Simulation summary

Rb2SCl3I3 (R3m); GGA-PBEsol; density: 3.808 g/cm^3; nearest-neighbor distance averaged over all atoms: 2.736 Å; a-axis length: 7.611 Å; unit cell dimension c: 18.00 Å; mean distance d_avg of the 3 nearest atoms from the S site: 2.366 Å
T′-La4Ni3O8, (001) biaxial strain, ε = +2%; GGA-PBE; total magnetic moment per atom: 0.1 μB per atom
CsCl-type AlPd, +1% biaxial strain parallel to (110), zero out-of-plane strain; GGA-PBE; wavenumber of the lowest-lying optical phonon at the Brillouin zone centre (negative if imaginary): 204.9 cm-1
F6KRbRh (F-43m, #216), -0.75% axial strain in the [001] direction; GGA-PBE; total magnetic moment per atom: 0.1 μB per atom
HfO6Sr2Ti (P4/mmm, #123); PET-OMAD-S (machine-learned potential); cell volume per atom: 13 A^3/atom
rhombohedral BiFeO3 (R3c, #161), (0001) biaxial strain, ε = +1%; MS2; total magnetic moment per atom: 0.0 μB per atom; vs measured: BiFeO3 (perovskite): saturation moment per atom 0.01 μB (in a saturating field, 5 K, weak ferromagnetism of canted antiferromagnet, epitaxial film, SQUID magnetometry)
Ag5Cl4F (I4/mmm, #139), (100) biaxial strain, ε = +2%; PET-OMAD-S (machine-learned potential); energy difference ΔE with respect to the unstrained lattice: 2.448 meV/atom; mean in-plane stress (negative in compression): 0.980 GPa
CuOSY (Pmm2, #25), (001) biaxial strain, ε = +1.6%; GGA-PBEsol; longest center-to-vertex distance in the S coordination polyhedron: 2.352 Å
LaLuO3 (P3m1, #156); SevenNet-l3i5+D3(BJ) (machine-learned potential); cell volume per atom: 14 A^3/atom
HfNbTi2Si4 (Pmmm), +0.8% biaxial strain in the (100) plane; GGA-PBEsol; a-axis length: 3.598 Å; length of lattice vector b: 4.455 Å; unit cell dimension c: 7.649 Å; density: 6.495 g/cm^3; nearest-neighbor distance averaged over all atoms: 2.612 Å; shortest center-to-vertex distance in the Hf coordination polyhedron: 2.679 Å
Sn3Si4C5Ge2 (Cm); GGA-PBEsol; ΔEf: 0.4 eV per atom
TaVS5 (Pm); SCAN; density of states N(E) averaged over approximately EF ± 0.2 eV: 0.163 states/eV per atom
cubic perovskite BaO3Ti; WC; ΔEf: -3.2 eV per atom; vs measured: BaO3Ti (tetragonal, P4mm): formation enthalpy -1641 kJ/mol, or -3.402 eV/atom
SSeZn2 (R3m, #160), uniaxial ε_[0001] = +1.6%, ε⊥ = 0; GGA-PBEsol; energy difference ΔE with respect to the unstrained lattice: 1.874 meV/atom; σ (uniaxial, tension positive): 2.021 GPa
GaInO3 (R-3c, #167); GGA-PBEsol (remark: doubtful); reciprocal of the direction-averaged inverse hole effective mass: 1.199 m0
CrO6SnSr2 (Fm-3m, #225); LDA+U; density of states N(E) averaged over approximately EF ± 0.2 eV: 0.578 states/eV per atom; highest spin magnetic moment among all atomic sites: 2.435 Bohr magnetons
Sn2C (Imma); GGA-PBEsol; density: 6.787 g/cm^3; nearest-neighbor distance averaged over all atoms: 2.075 Å; a-axis length: 2.806 Å; length of lattice vector b: 13.79 Å; unit cell dimension c: 6.310 Å; mean first-shell distance at the Sn site: 2.332 Å
Cl4CoLi2 (Cmmm, #65), +0.5% axial strain in the [010] direction; GGA-PBEsol; highest spin magnetic moment among all atomic sites: 2.463 Bohr magnetons; energy difference ΔE with respect to the unstrained lattice: 0.056 meV/atom; σ (uniaxial, tension positive): 0.195 GPa; vs measured: unstrained Cl4CoLi2 (Cmmm): ordered moment 2.1 μB (for Co, 1.5 K, zero-field neutron powder diffraction)
Ge3TiO8 (Immm); GLLB-SC; reciprocal of the direction-averaged inverse hole effective mass: 1.839 m0
rutile F2Mg (P42/mnm, #136), (001) biaxial strain, ε = -1.5%; GGA-PBE; static εr: 5; vs measured: unstrained F2Mg (P42/mnm): static permittivity 5.5
GeSi (C2/m, #12), (100) biaxial strain, ε = -1.5%; Tersoff (force field); cell volume per atom: 21 A^3/atom
Al (Fm-3m); r²SCAN; a-axis length: 3.989 Å; density: 2.823 g/cm^3; nearest-neighbor distance averaged over all atoms: 2.821 Å; vs measured: a = 4.05 Å, density 2.7 g/cm³ (fcc)
LiLaMn2F8 (I422); PBE+U; total magnetic moment per atom: 0.0 μB per atom
InNi2O6Sb (R3, #146), (0001) biaxial strain, ε = -1%; PET-OMat-S+D3(BJ) (machine-learned potential); energy difference ΔE with respect to the unstrained lattice: 2.067 meV/atom; mean in-plane stress (negative in compression): -3.080 GPa